## MgGeN2 in R3m, at 10 GPa
DFT-PBEsol results
remark: doubtful
shortest distance from Ge to its first shell of neighbours: 1.757 Å
longest distance from Ge to its first shell of neighbours: 1.757 Å

## B1 ZnO, biaxially strained by +1.6% in the (001) plane
DFT-PBEsol results
remark: without LO-TO splitting
highest zone-center phonon frequency: 301 cm⁻¹
experimental value: ZnO (P63mc): highest zone-centre phonon 552 cm⁻¹ (the silent B1 mode, at 10 K, by inelastic neutron scattering, on a single crystal)

## K4PbO4 in P-1, at 0.5 GPa
DFT-r2SCAN results
lattice constant a: 6.562 Å
lattice constant b: 6.567 Å
lattice constant c: 9.839 Å
density: 3.831 g/cm³
mean distance to the nearest neighbour: 2.338 Å
shortest distance from O to its first shell of neighbours: 2.074 Å
experimental value: K4PbO4 (P-1): a = 6.586, b = 6.584, c = 9.866 Å (diffraction, on the paper's own axes)

## GeSe2, sheet, +1.6% biaxial strain in its plane
revTPSS results
ionization potential: 5.79 eV

## Ni in Im-3m
DFT-PBE results
net magnetic moment: 0.53 μB per atom
experimental value: Ni (bcc, Im-3m): saturation moment per atom 0.52 μB (film under 3.5 nm thick on GaAs(001))

## Hg2Cd3S4Se in R3m
Stillinger-Weber (force field) results
elastic constant C44: 28.54 GPa

## Ca2FeF6 in Cmce
DFT-r2SCAN results
largest spin moment on one atom: 3.700 μB

## wurtzite AlP, uniaxial ε_[1-100] = +3%, ε⊥ = 0
GW (G0W0@PBE) results
calculated band gap: 2.54 eV
experimental value: unstrained AlP (zinc blende, F-43m): band gap 2.43 eV (298 K)

## Ge2VSbS5 in P3m1
rVV10 results
largest spin moment on one atom: 1.801 μB

## rutile SnO2 in P42/mnm, at 8 GPa
LDA (VWN) results
hole mass (harmonic mean over directions): 1.381 m_e

## wurtzite InP
GW (G0W0@PBE) results
calculated band gap: 1.34 eV
experimental value: InP (P63mc): band gap 1.42 eV (nanostructure, 300 K, photoluminescence)

## ordered Cd0.25Zn0.75S in P3m1, +1.5% biaxial (10-10) strain at constant perpendicular cell length
r²SCAN+D4 results
energy relative to the unstrained cell: 4.987 meV/atom
mean in-plane stress, positive in tension: 2.479 GPa

## hexagonal CrSi2, +1.2% strain applied along the [0001] axis
DFT-PBEsol results
calculated smallest direct gap: 0.560 eV
experimental value: unstrained CrSi2 (P6222): smallest direct gap 0.67 eV (optical absorption)

## CoAgCuAl in I-4m2, biaxially strained by +1% in the (001) plane
DFT-PBEsol results
net magnetic moment: 0.00 μB per atom

## cubic LaAlO3 in Pm-3m, +1% biaxial strain in the (001) plane
PET-MAD-S 1.6 (machine-learned potential) results
volume: 10.9 Å³ per atom
experimental value: unstrained LaAlO3 (Pm-3m): volume 11.11 Å³/atom (diffraction)

## RhTa3O8 in P2/m
MACE-MPA-0 (machine-learned potential) results
remark: without LO-TO splitting
highest zone-center phonon frequency: 675 cm⁻¹

## Cd2BeS2Se in Imm2
GLLB-SC results
calculated smallest direct gap: 2.335 eV

## AgCu2Al in R-3m
PET-MAD-S 1.6 (machine-learned potential) results
volume: 13.6 Å³ per atom

## ordered Hf0.5Ti0.5O2 in P-4m2, cell parameters taken from HfZrO4
DFT-r2SCAN results
calculated band gap: 2.43 eV
experimental value: Hf0.5Ti0.5O2 (orthorhombic, Pbcn): optical gap 3.42 eV (film, annealed, indirect allowed transition, XPS Hf:Ti 0.38:0.62, optical absorption)

## rhombohedral SbI3 in R-3, at 2 GPa
PBE+D3(BJ) results
lowest optical phonon at the zone centre (negative if imaginary): 41.45 cm⁻¹
mean electronic relative permittivity: 9.378
long-wavelength refractive index (mean over directions): 3.062
experimental value: SbI3 (R-3) at ambient pressure: electronic permittivity 4.4 (along c), refractive index 2.78 (at 589 nm, 298 K)

## Au2Cu2In3Sn in Pmm2
PET-OMat-S (machine-learned potential) results
volume: 20.3 Å³ per atom

## ordered Sc0.5In0.5N in R-3m
PET-MAD-S 1.6 (machine-learned potential) results
lowest optical phonon at the zone centre (negative if imaginary): 155.8 cm⁻¹

## CaCd2ZnO4 in Amm2
MACE-MPA-0 (machine-learned potential) results
remark: without LO-TO splitting
highest zone-center phonon frequency: 473 cm⁻¹

## InGa2AlO6 in Cm, biaxially strained by -1.6% in the (001) plane
DFT-PBEsol results
volume: 11.0 Å³ per atom

## AlAs in R-3m, cell parameters taken from AlSb
DFT-PBEsol results
density of states within about 0.2 eV of the Fermi level: 0.562 states/eV per atom
mean Fermi velocity: 10.59 10⁵ m/s

## LaLuO3 in P3m1, at 16 GPa
DFT-PBE results
change in volume: -10.09 %

## MgPbHfTiO6 in F-43m
DFT-r2SCAN results
calculated smallest direct gap: 2.502 eV

## In3GaP4 in R3m, +3% uniaxial strain along [0001]
DFT (LDA) results
hole mass (harmonic mean over directions): 0.101 m_e

## KMgAs in P4/nmm, biaxially strained by -1.5% in the (100) plane
HSE06@PBE results
calculated smallest direct gap: 1.888 eV

## Pb2CdSeTe2 in I4mm
DFT (LDA) results
remark: doubtful: it includes the strain energy of another functional's geometry
formation energy: -0.33 eV per atom

## Y2Si2O7 in P21/m, +1% strain applied along the [100] axis
revPBE results
hole mass (harmonic mean over directions): 4.412 m_e

## YGaAlN3 in Imm2
RPBE results
mean electron effective mass: 0.17 electron masses